First-principles data

According to r2SCAN+D3(BJ), monoclinic Ta₂PdSe₆ (space group C2/m) (in the unit cell of PdV₂Se₆) has a mean distance to the nearest neighbour of 2.524 Å and a mean distance from the Ta site to its 6 nearest neighbours of 2.566 Å.
According to PBEsol+U, orthorhombic Cr₂BaO₅ (space group Pmmn) has a largest spin moment on one atom of 2.016 μB.
At the PBEsol+D3 level, monoclinic S₂I (space group C2/m) shows a formation energy of -0.16 eV per atom.
According to PET-OMat-S (machine-learned potential), MnAuIn (space group I4mm) has a formation energy of 0.00 eV per atom.
At the PET-OMat-S (machine-learned potential) level, rhombohedral WTa₂B₆ (space group R3̄m) (ε_[112̄0] = +1%, uniaxial) shows an energy relative to the unstrained cell of 1.238 meV/atom and a uniaxial stress, positive in tension of 4.420 GPa.
According to r²SCAN, trigonal Bi₂SrO₆ (space group P3̄1m) (at 7.5 GPa) has a volume of 14.8 Å³ per atom. In the lab, Bi2SrO6 (P-31m) at ambient pressure shows a volume of 15.77 Å³/atom (diffraction).
According to GGA-PBEsol, tetragonal In₂GaFe₅ (space group P4/mmm) has a volume of 13.6 Å³ per atom.
According to GGA-PBEsol, rhombohedral Y₃O₂ (space group R3̄m) has a bulk modulus of 103 GPa.
At the r²SCAN level, monoclinic Ni₆AgCo (space group P2/m) shows a formation energy of 0.18 eV per atom.
According to GGA-PBEsol, W2IrRh3Al2 (space group Cmmm) has a longitudinal speed of sound in a polycrystal of 5.913 km/s, a transverse speed of sound in a polycrystal of 3.385 km/s and an elastic Debye temperature of 466.6 K.
According to r²SCAN, Pb2Zn2SeTe3 (space group P-4m2) (at 3 GPa) has a reflectance at 589 nm of 38.26 %, a refractive index at 589 nm of 3.907, an extinction coefficient at 589 nm of 1.110, a refractive index at 193 nm of 1.310 and an extinction coefficient at 193 nm of 1.857.
At the PET-OMat-S (machine-learned potential) level, tetragonal Tl₅Ag (space group I4/mcm) shows a formation energy of 0.05 eV per atom.
At the PBEsol+D3 level, rhombohedral RbPbCl₃ (rubidium lead trichloride) (space group R3̄) (remark: doubtful: it includes the strain energy of another functional's geometry) shows a formation energy of -1.72 eV per atom.
According to GGA-PBEsol, monoclinic Mn₂CaCs₂Te₄ (space group C2/m) ((010) in-plane biaxial strain of +0.8%) has a largest spin moment on one atom of 3.944 μB, an energy relative to the unstrained cell of 0.553 meV/atom and a mean in-plane stress, positive in tension of 0.350 GPa.
According to HSE06, monoclinic Al₄CoHf₂ (space group Cm) has a density of states within about 0.2 eV of the Fermi level of 0.432 states/eV per atom.
According to r²SCAN, tetragonal ZnSn₂PbS₄ (space group P4mm) has a volume of 23.7 Å³ per atom.
At the HSE06 level, hexagonal Sn₄Pd₂Sc₃ (space group P6̄) shows a volume of 21.2 Å³ per atom.
According to HSE06+D3, monoclinic C₄H₉PO₄Te (space group Pc) has a volume of 12.0 Å³ per atom.
According to PET-MAD-S 1.6 (machine-learned potential), monoclinic Al₂AuPd (space group C2/m) has an elastic Debye temperature of 287.9 K.
At the r²SCAN level, orthorhombic Zn₄RhIrSr₂ (space group Amm2) (in the unit cell of Ca₂IrRhZn₄) shows a density of states within about 0.2 eV of the Fermi level of 0.463 states/eV per atom.
At the GGA-PBEsol level, FeIr9Cu2 (space group P4/mmm) shows a density of 19.55 g/cm³, a mean distance to the nearest neighbour of 2.663 Å, a lattice constant a of 3.782 Å, a lattice constant c of 11.36 Å and a mean distance from the Ir site to its 12 nearest neighbours of 2.675 Å.
At the r²SCAN level, rhombohedral Hg₂Pb₃S₄Te (space group R3m) shows a volume of 25.8 Å³ per atom.
According to SOGGA11, orthorhombic CdTa₃N (space group Cmcm) has a density of states within about 0.2 eV of the Fermi level of 0.363 states/eV per atom.
According to HSE12s, trigonal RuMn₂C₆N₆ (space group P3̄1m) has a net magnetic moment of 0.00 μB per atom.